Calculated properties

DFT-PBEsol predicts that orthorhombic tungsten phosphide has a density of states N(E) averaged over approximately E_F ± 0.2 eV of 0.396 states/eV per atom.
DFT-PBEsol gives ordered Na0.5Li0.5FeP (P4mm, tetragonal) ((001) in-plane biaxial strain of +1%) an atomic volume of 15 Å³ per atom.
WC gives an isolated sheet of HfSSe (remark: doubtful) an electron affinity χ of 5.2 eV.
DFT-PBE predicts that La2ScAlO6 (Fm-3m, cubic) has an atomic volume of 12 Å³ per atom.
vdW-DF-cx predicts that alpha-lead(II) fluoride ((001) in-plane biaxial strain of +1.2%) has a conduction-band effective mass of 0.89 m_0.
DFT-PBE predicts that Fe2Co2Ni (C2/m, monoclinic) (at p = 2.5 GPa) has a magnetic moment of 1.8 μ_B/atom.
mBJ predicts that Pb2SnTiO6 (P4mm) has a hole effective mass m_h* harmonically averaged over directions of 0.752 m_0.
PET-OMat-S (machine-learned potential) predicts that ordered In0.4Ga0.4Al0.2As (R3m, rhombohedral) (-0.5% axial strain in the [11-20] direction) has an atomic volume of 26 Å³ per atom.
PET-OMAD-S (machine-learned potential) predicts that ordered Si0.5Ge0.5 (R-3m, rhombohedral) has an elastic stiffness c44 of 39.97 GPa.
DFT (r2SCAN) predicts that triiron silicide (Pm-3m, cubic) has a density of states N(E) averaged over approximately E_F ± 0.2 eV of 0.596 states/eV per atom, a mean Fermi speed of 3.907 10⁵ m/s, a spin polarisation of the electronic states near the Fermi level of -2.15 % and a largest single-site spin moment (m_max) of 2.477 μ_B. In the lab, Fe3Si (DO3 ordered, Fm-3m) shows an ordered moment of 1.35 μB (for Fe, polarized neutron diffraction).
PET-OMat-S (machine-learned potential) gives ZnRhP2 (R3m) (remark: without LO-TO splitting) a maximum zone-center phonon frequency (no LO-TO splitting) of 354 cm-1.
PET-OMat-S (machine-learned potential) gives TiRuO4 (Cmmm, orthorhombic) ((100) in-plane biaxial strain of -1.5%) an E_strained − E_unstrained of 8.858 meV atom⁻¹ and an avg. in-plane stress (+ = tension) of -9.066 GPa.
DFT-PBE predicts that KBiHf2O6 (Pmm2, orthorhombic) (-3% axial strain in the [010] direction) has an E_strained − E_unstrained of 8.831 meV atom⁻¹ and an applied uniaxial stress (σ > 0 for tension) of -6.431 GPa.
DFT-PBE predicts that lithium bismuthate (R-3c, rhombohedral) has a modulus of rigidity (Hill average) of 61.89 GPa, a Hill-averaged Young's modulus of 155.3 GPa, an elastic stiffness c11 of 192.0 GPa, an elastic stiffness c12 of 67.64 GPa and an elastic stiffness c13 of 70.01 GPa.
DFT (r2SCAN) gives Y4As2Te3 (P-43m, cubic) a ΔH_f of -1.1 eV atom⁻¹.
SevenNet-0 (machine-learned potential) predicts that ordered BaZr0.5Ti0.5O3 (P4/mmm, tetragonal) has a ΔH_f of -3.2 eV atom⁻¹.
MACE-MPA-0 (machine-learned potential) gives B1 strontium telluride ((001) in-plane biaxial strain of +1.6%) a min. optical phonon freq. at Γ (imag. as negative) of 96.29 cm-1.
DFT (r2SCAN) gives zinc-blende CdTe (F-43m) (on the lattice of HgTe) a calculated direct gap E_g,dir of 1.127 eV. In experiments on unstrained CdTe (F-43m), the band gap is 1.44 eV.
DFT-PBE predicts that CaY6Ag (P-6m2, hexagonal) has a density of states N(E) averaged over approximately E_F ± 0.2 eV of 1.930 states/eV per atom.
DFT-PBEsol gives Mn2CoNi (Pmmm) (at 12 GPa) an atomic volume of 10 Å³ per atom.
rSCAN gives Heusler Co2MnGa (Fm-3m) a density of states N(E) averaged over approximately E_F ± 0.2 eV of 0.702 states/eV per atom, a mean Fermi speed of 2.364 10⁵ m/s, a spin polarisation of the electronic states near the Fermi level of 10.37 % and a largest single-site spin moment (m_max) of 3.084 μ_B. Experiment gives it an ordered moment of 3 μB (L21, for Mn).
MACE-MPA-0 (machine-learned potential) predicts that PbSiGe2 (P3m1) has a modulus of rigidity (Hill average) of 19.20 GPa, a Hill-averaged Young's modulus of 51.24 GPa, an elastic stiffness c11 of 79.32 GPa, an elastic stiffness c12 of 37.33 GPa, an elastic stiffness c13 of 35.56 GPa and an elastic stiffness c33 of 88.14 GPa.
DFT (r2SCAN) gives titanium (Fm-3m, cubic) a bulk modulus of 112 GPa. In the lab, Ti (hcp, P63/mmc) shows a bulk modulus of 110 GPa.
EAM (force field) gives Ni2AgCu (Fm-3m, cubic) an elastic stiffness c11 of 144.5 GPa, an elastic stiffness c12 of 146.8 GPa and an elastic stiffness c44 of 75.60 GPa.